DFT results

Task: estimate the DFT-PBEsol result for the (010) surface of TiTaO4 (Cmmm) (10.1 Å film).
Answer: mean nearest-neighbor separation 1.948 Å, extent of the slab's atomic coordinates along the surface normal 9.363 Å and smallest interatomic separation 1.848 Å

Q: What does DFT-PBE give for a neutral vacant O site (2-fold site) in beta-manganese pyrovanadate (33-atom cell, from the pure elements) (remark: not the ground state)?
A: The defect formation energy is 3.9 eV.

Task: estimate the DFT-PBE result for the C4 Mo1 Si3(11-20) surface (P3m1, trigonal) (6.2 Å film).
Answer: IP 4.9 eV

Task: estimate the LAK result for ordered Mg0.5Zn0.5Cl2 (Pc, monoclinic).
Answer: me* 0.45 m0

Q: What does DFT-r2SCAN give for ordered Sn0.25Si0.75 (C2/m, monoclinic)?
A: The average distance between Sn and its 4 nearest neighbours is 2.620 Å.

Task: estimate the EAM (force field) result for Co2 Ni9 Pt1 (P-3m1, trigonal).
Answer: Voigt–Reuss–Hill shear modulus 77.47 GPa, Young's modulus (Voigt–Reuss–Hill average) 204.8 GPa, elastic constant C11 321.8 GPa, elastic constant C12 139.7 GPa, elastic constant C13 114.8 GPa and elastic constant C33 341.2 GPa

Q: What does SevenNet-0+D3(BJ) (machine-learned potential) give for an isolated sheet of As3 Sb1 Se3 Te3?
A: The heat of formation is 0.0 eV atom⁻¹.

Experiment gives Al3GaN4 (alloy, P63mc) a band gap of 5.2 eV (film, doped, 295 K, photoluminescence).
Q: What does HSE06@PBE give for Al3GaN4 (P-43m)?
A: The calculated band gap Eg is 4.7 eV.